{"formula": "trigonal InSbNP", "sg": "P3m1, no. 156", "case": "+2% equibiaxial strain in (0001)", "xc": "PBE+D3(BJ)", "remark": "doubtful: the gap is so narrow that the bands may be crossed or inverted", "computed energy band gap [eV]": 0.12}
{"formula": "orthorhombic Lu2Sc2InGa2N7", "sg": "Imm2, no. 44", "xc": "HSE06", "computed energy band gap [eV]": 2.18}
{"formula": "rutile TiO2", "sg": "P42/mnm", "xc": "GW (G₀W₀@LDA)", "computed energy band gap [eV]": 3.18, "measured": "band gap = 3.0 eV (rutile, direct)"}
{"formula": "orthorhombic Cs2ZnS2", "sg": "Ibam, no. 72", "case": "+1.5% equibiaxial strain in (001)", "xc": "PBE", "computed energy band gap [eV]": 2.55}
{"formula": "Zr3Sn", "sg": "Fm-3m", "case": "on the lattice of Ti3Sn", "xc": "PBEsol", "computed energy band gap [eV]": 0.00, "measured": "unstrained Zr3Sn (A15, Pm-3n): band gap = 0 eV (a metal, no gap)"}
{"formula": "BiSbTe3", "case": "sheet", "xc": "SCAN", "computed energy band gap [eV]": 0.86}
{"formula": "GaAlAs2", "sg": "Cm", "xc": "PBE0@PBE", "computed energy band gap [eV]": 2.30}
{"formula": "monoclinic SnCSi2O8", "sg": "C2, no. 5", "case": "under 6 GPa", "xc": "PBE0@PBE", "computed energy band gap [eV]": 5.63}
{"formula": "orthorhombic CdSO4 (cadmium sulphate)", "sg": "Cmcm, no. 63", "xc": "HSE06", "computed energy band gap [eV]": 5.04}
{"formula": "Co2Pd", "sg": "I4/mmm", "xc": "LDA", "computed energy band gap [eV]": 0.00}
{"formula": "InGaSe3", "sg": "R3c", "case": "on the lattice of InGaS3", "xc": "PBEsol", "computed energy band gap [eV]": 0.00}
{"formula": "tetragonal YBi2O4Cl", "sg": "P4/mmm, no. 123", "xc": "BLYP", "computed energy band gap [eV]": 1.53, "measured": "band gap = 2.5 eV (powder, diffuse reflectance)"}